First-principles data

[DFT-r2SCAN] Pb₇S₂Te₅ [P1̄, triclinic], Ga_Pb (next to 3 S and 3 Te), substitution level 1/14 (remark: doubtful: the cells may differ in a second way, such as a distortion that only some of them made, so their differences needn't come from the stated change): theoretical width of the largest electronic gap close to EF = 0.696 eV, theoretical highest occupied to lowest unoccupied eigenvalue gap = 0.000 eV
[HSE06+D3(BJ)] Sn3S4Se2 [P3m1], Sb substituting for Se (site 1 of 2), 1 in 14: theoretical width of the largest electronic gap close to EF = 0.617 eV, theoretical highest occupied to lowest unoccupied eigenvalue gap = 0.000 eV, net spin magnetisation per cell = 1 μB, largest local magnetic moment (spin contribution) = 0.279 μB
[DFT-PBEsol] defect chalcopyrite MnGa₂Se₄, Ge_Ga (site 2 of 2), 10% Ge substitution (remark: doubtful): theoretical width of the largest electronic gap close to EF = 0.260 eV [observed: undoped MnGa2Se4 (defective chalcopyrite, I-4): band gap = 2.67 eV (single crystal, 0 K, temperature-dependent optical absorption)]
[DD-RSH-CAM] La2Zr2O7 [Fd-3m]: theoretical width of the largest electronic gap close to EF = 6.818 eV, theoretical highest occupied to lowest unoccupied eigenvalue gap = 6.818 eV
[r2SCAN+rVV10] LiLuNiSn [F4̄3m, cubic], neutral Oᵢ, 32-atom supercell: theoretical width of the largest electronic gap close to EF = 0.207 eV, theoretical highest occupied to lowest unoccupied eigenvalue gap = 0.207 eV
[HISS+SOC] Cd₂ZnS₂Se [R3, rhombohedral], Te_Se (next to 4 Cd), substitution level 1/4: theoretical width of the largest electronic gap close to EF = 1.947 eV, theoretical highest occupied to lowest unoccupied eigenvalue gap = 1.947 eV
[DFT-PBEsol] pyrochlore Lu₂Sn₂O₇, Sr_Lu, substitution level 1/8 (remark: doubtful: the moment doesn't fit the electron count, so bands are partly filled on this k-mesh): theoretical width of the largest electronic gap close to EF = 2.750 eV, theoretical highest occupied to lowest unoccupied eigenvalue gap = 0.000 eV
[DFT-PBEsol] ordered Mo₀.₅W₀.₅O₃ [P4mm, tetragonal], neutral V_Mo, 32-atom supercell (remark: doubtful: the moment doesn't fit the electron count, so bands are partly filled on this k-mesh): theoretical width of the largest electronic gap close to EF = 0.951 eV, theoretical highest occupied to lowest unoccupied eigenvalue gap = 0.000 eV
[DFT-HSE06] YSc3Al2N6 [C2/m], neutral N vacancy (next to 3 Al, 2 Sc and 1 Y), 36-atom cell: theoretical width of the largest electronic gap close to EF = 0.619 eV, theoretical highest occupied to lowest unoccupied eigenvalue gap = 0.000 eV
[DFT-PBEsol] NaCaYF₆ [P3, trigonal], neutral V_F (next to 2 Ca, 8 F, 1 Na and 1 Y), 27-atom supercell: theoretical width of the largest electronic gap close to EF = 5.536 eV, theoretical highest occupied to lowest unoccupied eigenvalue gap = 0.769 eV
[DSH] Mg3N2 [Ia-3], Pd substituting for Mg, 1 in 24: theoretical width of the largest electronic gap close to EF = 2.259 eV, theoretical highest occupied to lowest unoccupied eigenvalue gap = 2.259 eV [observed: undoped Mg3N2 (Ia-3): band gap = 2.8 eV]
[DFT (LDA)] AlSeI [C2/m, monoclinic], As_Se, substitution level 1/12: theoretical width of the largest electronic gap close to EF = 1.733 eV, theoretical highest occupied to lowest unoccupied eigenvalue gap = 0.000 eV
[DFT-HSE06] AgMnBr₃ [C2/m, monoclinic], Hg_Ag, 16.7% Hg substitution: theoretical width of the largest electronic gap close to EF = 1.207 eV, theoretical highest occupied to lowest unoccupied eigenvalue gap = 0.866 eV, net spin magnetisation per cell = 29 μB, largest local magnetic moment (spin contribution) = 4.548 μB
[HISS] InAl₂N₂P [Cm, monoclinic], neutral V_P (next to 4 Al), 36-atom supercell: theoretical width of the largest electronic gap close to EF = 0.860 eV, theoretical highest occupied to lowest unoccupied eigenvalue gap = 0.659 eV, net spin magnetisation per cell = 1 μB, largest local magnetic moment (spin contribution) = 0.113 μB
[DFT-HSE06] tetragonal SrHfO3 [I4/mcm], Ta substituting for Hf, 25% Ta (remark: doubtful: the cells may be in different spin or electronic states, so their differences needn't come from the stated change): theoretical width of the largest electronic gap close to EF = 4.823 eV [observed: undoped SrHfO3 (cubic perovskite, Pm-3m): band gap = 6.1 eV]
[optB88-vdW] Zn8S3Se3Te2 [P3m1]: theoretical width of the largest electronic gap close to EF = 0.249 eV, theoretical highest occupied to lowest unoccupied eigenvalue gap = 0.249 eV
[WC] Zn₃In₂Se₆ [R3, rhombohedral], Br_Se (site 1 of 4), substitution level 1/18: theoretical width of the largest electronic gap close to EF = 0.848 eV, theoretical highest occupied to lowest unoccupied eigenvalue gap = 0.000 eV
[MS0] BaCrSeO₆ [C2, monoclinic], neutral V_O (site 3 of 3), 27-atom supercell: theoretical width of the largest electronic gap close to EF = 1.031 eV, theoretical highest occupied to lowest unoccupied eigenvalue gap = 1.031 eV
[DFT-PBEsol] SiO₂ [P1, triclinic], Cd_Si (site 2 of 4), substitution level 1/8: theoretical width of the largest electronic gap close to EF = 3.820 eV, theoretical highest occupied to lowest unoccupied eigenvalue gap = 0.141 eV [observed: undoped SiO2 (phase not stated): band gap = 9.0 eV (300 K)]
[DFT-HSE06] Cs₃SO₄F [P4̄3m, cubic], neutral Oᵢ, 36-atom supercell: theoretical width of the largest electronic gap close to EF = 3.462 eV, theoretical highest occupied to lowest unoccupied eigenvalue gap = 1.308 eV, net spin magnetisation per cell = 2 μB
[DFT-HSE06] In₂Ga₂P₃As [Amm2, orthorhombic], Al_In, substitution level 1/8: theoretical width of the largest electronic gap close to EF = 1.558 eV, theoretical highest occupied to lowest unoccupied eigenvalue gap = 1.558 eV
[DFT-HSE06] BaLa₂Te₄ [Cmcm, orthorhombic]: theoretical width of the largest electronic gap close to EF = 1.357 eV, theoretical highest occupied to lowest unoccupied eigenvalue gap = 1.357 eV
[AK13] Na₂AcBiSe₄ [P2/m, monoclinic], neutral V_Na (site 2 of 2), 32-atom supercell: theoretical width of the largest electronic gap close to EF = 2.360 eV, theoretical highest occupied to lowest unoccupied eigenvalue gap = 0.000 eV
[DD-r2SCANH] InGa₃Al₂N₆ [P31m, trigonal], neutral In_Ga, 36-atom supercell: theoretical width of the largest electronic gap close to EF = 3.862 eV, theoretical highest occupied to lowest unoccupied eigenvalue gap = 3.862 eV
[DD-r2SCANH] Bi₂Se₃O₁₀ [C2/c, monoclinic]: theoretical width of the largest electronic gap close to EF = 5.844 eV, theoretical highest occupied to lowest unoccupied eigenvalue gap = 5.844 eV
[DFT-PBEsol] Mg₂ZnSSe₂ [Cmc2₁, orthorhombic], Cu_Zn, substitution level 1/8: theoretical width of the largest electronic gap close to EF = 2.080 eV, theoretical highest occupied to lowest unoccupied eigenvalue gap = 0.000 eV
[RS-DDH] ZnC₄H₄O₄ [C2, monoclinic]: theoretical width of the largest electronic gap close to EF = 9.277 eV, theoretical highest occupied to lowest unoccupied eigenvalue gap = 9.277 eV
[HSE06+D3] LaH₂I [P3̄m1, trigonal], Y_La, 5.56% Y substitution: theoretical width of the largest electronic gap close to EF = 2.941 eV, theoretical highest occupied to lowest unoccupied eigenvalue gap = 2.941 eV
[mBEEF] Mg₂SnSiAs₄ [I4̄, tetragonal], In_Mg (site 2 of 2), substitution level 1/10: theoretical width of the largest electronic gap close to EF = 1.393 eV, theoretical highest occupied to lowest unoccupied eigenvalue gap = 0.000 eV
[DD-r2SCANH] SrGe₂O₅ [P1̄, triclinic], neutral V_Ge (site 3 of 3), 48-atom supercell (remark: doubtful): theoretical width of the largest electronic gap close to EF = 4.062 eV
[DFT-HSE06] Sc₂Se₃ [Fddd, orthorhombic], Te_Se (site 1 of 2), substitution level 1/24: theoretical width of the largest electronic gap close to EF = 1.365 eV, theoretical highest occupied to lowest unoccupied eigenvalue gap = 1.365 eV [observed: undoped Sc2Se3 (Fddd): band gap = 2.13 eV]
[DFT-HSE06] cubic antiperovskite Ca₃SnO, Bi_Sn, 12.5% Bi substitution: theoretical width of the largest electronic gap close to EF = 0.387 eV, theoretical highest occupied to lowest unoccupied eigenvalue gap = 0.000 eV